DFT results

* Fe3Au (Pm-3m): r²SCAN (remark: doubtful) average Fermi velocity 3.053 10⁵ m/s
* ZrSi2O6 (C222), +3.6% biaxial strain in the (001) plane, other dimensions held: rigid-ion Morse (force field) ΔE vs. the undeformed cell 30.91 meV atom⁻¹, average of the two in-plane principal stresses (tension taken as positive) 7.373 GPa
* PdPtSe$_2$S$_2$ (P2$_1$), uniaxial [100] strain of +1.5%: r²SCAN calculated direct band gap 0.816 eV
* calcite-type zinc carbonate, biaxially strained by -0.8% in the (0001) plane: MACE-MPA-0 (machine-learned potential) ΔE vs. the undeformed cell 1.021 meV atom⁻¹, average of the two in-plane principal stresses (tension taken as positive) -2.089 GPa
* ordered ZnS$_{0.5}$Se$_{0.5}$ (P3m1), biaxially strained by +0.5% in the (0001) plane: r²SCAN calculated direct band gap 2.080 eV
* beta-sodium disulfide, biaxially strained by +1.5% in the (11$\bar{2}$0) plane: PET-MAD-S 1.6 (machine-learned potential) average volume per atom 22.4 Å³ per atom [measured: unstrained NaS (R-3m): volume = 26.23 Å³/atom (diffraction)]
* CuAu-ordered Al$_{0.5}$Ga$_{0.5}$N (P$\bar{4}$m2): PBE+D4 (remark: without LO-TO splitting) highest optical phonon frequency at Γ 696 1/cm
* Ni$_3$Ba$_4$F$_{14}$ (P$\bar{6}$2m): PBE+U magnetic moment 0.10 Bohr magnetons per atom